Simulation summary

In experiments on TiO2 (P42/mnm), the highest zone-centre phonon is 828 cm⁻¹ (300 K, polarised Raman). PET-MAD-S 1.6 (machine-learned potential) gives baddeleyite titanium dioxide (remark: without LO-TO splitting) an ω_max(Γ) of 782 cm⁻¹.
HSE06 gives tetragonal MgCdGe2As4 in I-4 (pressurized to 2 GPa) a wavenumber of the lowest-lying optical phonon at the Brillouin zone centre (negative if imaginary) of 56.25 cm⁻¹.
HSE06 gives Mg4Hg2Te5S in P1 a cell volume per atom of 32.3 A^3/atom.
r2SCAN+D3(BJ) predicts that Ti3S2Se4 in P3m1 (remark: without LO-TO splitting) has an ω_max(Γ) of 366 cm⁻¹.
TPSS predicts that rhombohedral CsNa2LaI6 in R3 (remark: doubtful) has a hole effective mass (harmonic mean over directions) of 1.867 m_0.
HSE06 predicts that cubic manganese aluminum (MnAl) in Pm-3m ((110) plane strained biaxially by +0.8%) has a calculated band gap E_g of 0.00 eV.
RS-DDH predicts that monoclinic Cs5HBr3F in Cm has a calculated E_g^dir of 5.927 eV.
PBEsol gives orthorhombic NbAu in Cmme a unit-cell parameter a of 3.668 Å, a lattice parameter b of 4.232 Å, a unit-cell edge length c of 8.819 Å, a ρ_calc of 14.06 g/cm3 and a nearest-neighbor distance averaged over all atoms of 2.800 Å.
vdW-DF-cx predicts that monoclinic Cu2AgAl3O6 in C2/m (remark: doubtful) has a hole effective mass (harmonic mean over directions) of 1.319 m_0.
PBEsol gives tetragonal InGaBi2 in I-42d a formation energy from the elements of 0.06 eV/atom.
r²SCAN gives monoclinic LaAlTe2 in Pm (-3.6% uniaxial deformation along [001]) a cell volume per atom of 29.3 A^3/atom.
r²SCAN predicts that trigonal SnHgS2 in P-3m1 has a hole effective mass (harmonic mean over directions) of 0.528 m_0.